First-principles data

When LiPtCrF6 [P-31c] is calculated with DFT (r2SCAN), the largest spin moment on one atom is 2.810 μB.
We ran DFT-PBE on fluorite-type SnO2 and found that its calculated band gap is 0.38 eV. In the lab, SnO2 (tetragonal, P42/mnm) shows a band gap of 3.6 eV.
We ran MACE-MPA-0 (machine-learned potential) on Ta2W2CN [P2/m] and found that its formation energy is -0.45 eV/atom.
We ran DFT-PBE on Na2BaNBr [P4/mmm] (+3% isotropic strain within the (110) plane) and found that its density of states within about 0.2 eV of the Fermi level is 0.254 states/eV per atom.
We ran DFT (r2SCAN) on HfW2TiO8 [Pm] (under 8 GPa) and found that its volume is 11.0 Å³/atom.
We ran DFT-PBE on AsGa2BN4 [Pm] and found that its mean electron effective mass is 0.43 m_e.
We ran DFT (LDA) on CuZr [Pm-3m] (-1.5% biaxial strain in the (111) plane) and found that its lattice constant a is 3.177 Å, its density is 8.022 g/cm³, its mean distance to the nearest neighbour is 2.732 Å, its shortest distance from Cu to its first shell of neighbours is 2.732 Å and its longest distance from Cu to its first shell of neighbours is 2.807 Å. As measured, unstrained CuZr (amorphous) has a density of 7.3 g/cm³. As measured, unstrained CuZr (Pm-3m) has a = 3.262 Å (experimental value quoted from Pearson's handbook).
We ran GW (G0W0@PBE) on ordered Ge0.25Si0.75O2 [Cmmm] (+3% isotropic strain within the (001) plane) and found that its calculated smallest direct gap is 6.204 eV.
When KTlCl2 [P-3m1] is calculated with DFT-PBEsol, the volume is 31.2 Å³/atom.
We ran PBE+D3(BJ) on Li2GeO3 [Cmc21] (+1% isotropic strain within the (010) plane) and found that its calculated smallest direct gap is 3.684 eV. As measured, unstrained Li2GeO3 (Cmc21) has an optical gap of 6.0 eV.
When Al2B2N3Sb [Amm2] (under 6 GPa) is calculated with DFT (LDA), the density of states within about 0.2 eV of the Fermi level is 0.167 states/eV per atom.
When Fe5CoNi2B8 [Pm] (ε_[100] = -1%, uniaxial) is calculated with DFT-PBEsol, the longest distance from Co to its first shell of neighbours is 2.121 Å and the mean transverse strain is 0.364 %.
We ran DFT-PBE on InF3 [Pm-3m] (with the lattice vectors of ScF3) and found that its mean distance to the nearest neighbour is 2.035 Å and its mean distance from the In site to its 6 nearest neighbours is 2.035 Å.
When Ge5Si2C3 [R3m] is calculated with DFT-PBE, the density of states within about 0.2 eV of the Fermi level is 0.184 states/eV per atom.
We ran AM05 on La6HgInC2 [P4/mmm] and found that its formation energy is -0.29 eV/atom.
When willemite-II Si3N4 is calculated with DFT-PBE (remark: doubtful: it includes the strain energy of another functional's geometry), the energy relative to the P63/m structure is 99.28 meV/atom.